crystal; symmetry; case; functional; remark; result; measured
FeMnGe; P6₃/mmc; -; GGA-PBEsol; -; "density of states within about 0.2 eV of the Fermi level 0.793 states/eV per atom; spin polarisation near the Fermi level -26.19 %; largest spin moment on one atom 2.330 μB"; -
alpha-LiFeO2-type LiInO₂; -; -2.4% biaxial strain parallel to (001); GGA-PBEsol; -; computed smallest direct gap 2.573 eV; -
α-Ag₃VO₄; -; -; r²SCAN; without LO-TO splitting; highest zone-center phonon 818 cm-1; highest zone-centre phonon 822 cm⁻¹ (powder, 295 K, Raman spectroscopy)
KAgSiF₆; F-43m; -; PBE0@PBE; -; computed smallest direct gap 6.268 eV; -
B1 MgSe; -; +1.2% biaxial strain parallel to (111); GGA-PBEsol; -; "energy relative to the unstrained cell 2.358 meV/atom; mean in-plane stress, positive in tension 1.580 GPa"; -
CoCu2; Fm-3m; -; PET-OMat-S (machine-learned potential); without LO-TO splitting; highest zone-center phonon 249 cm-1; -
Ni3Cu3Sn2; Pm; -; MACE-MPA-0 (machine-learned potential); -; bulk modulus 131 GPa; -
ScInN₂; R-3m; -; GGA-PBEsol; -; volume 12.0 Å³/atom; -
Cu₄In₃AlO₈; P2/m; uniaxial strain ε = -1% along [001]; GGA-PBEsol; -; electron effective mass 0.52 m_e; -
PbSi₂Ge₃; Cm; -; PET-OMAD-S (machine-learned potential); -; formation energy 0.17 eV/atom; -
SnZrNb₂S₈; P3m1; -; LDA; -; density of states within about 0.4 eV of the Fermi level 0.347 states/eV per atom; -
3C-SiC; F-43m; -; GGA-PBEsol; -; "density 3.215 g/cm³; mean distance to the nearest neighbour 1.888 Å; lattice constant a 4.359 Å; mean distance from the C site to its 4 nearest neighbours 1.888 Å"; density 3.22 g/cm³ (3C, 300 K), a = 4.35 Å (fcc)